Calculated properties

Compound, Symmetry, Case, Theory, Remark, Result, experimental value
cubic perovskite SrFeO3, Pm-3m, "Cr substituting for Fe, 1 in 7", PBEsol, doubtful, substitution energy -2.06 eV, -
MnPdP, P4/nmm, "neutral V_Mn defect, 24-atom supercell", r2SCAN, -, mean outward shift of the defect site's first shell of neighbours -0.042 Å; largest shift of a host atom 0.075 Å, -
K2NiF4-type strontium orthostannate, I4/mmm, -, HSE12, -, calculated band gap 5.02 eV, "Sr2SnO4 (Cmce): optical gap 4.6 eV (roughly, at an unstated temperature, by optical absorption)"
Mg3N2, Ia-3, "Cr substituting for Mg, 1 in 24", PBEsol, -, net spin moment of the cell 3.926 μB; largest spin moment on one atom 2.692 μB, -
Rh4Co, R-3m, "(11-20) surface, 5.3 Å film", r2SCAN, -, mean distance to the nearest neighbour 2.503 Å; distance between the film's outermost nuclei 3.889 Å; shortest distance between two atoms 2.359 Å, -
SrBi2O6, P-31m, "Mg substituting for Bi, 1 in 6", PBEsol, -, calculated gap between filled and empty levels 0.623 eV, -
LaAg3Zn2, P6/mmm, "neutral Ag-on-Zn antisite, 36-atom cell", HISS, -, density of states within about 0.4 eV of the Fermi level 0.468 states/eV per atom, -
CsNaHgTe₂ (1 0 0) surface, I-4m2, thickness t = 9.5 Å, HSE06, -, electron affinity 3.17 eV, -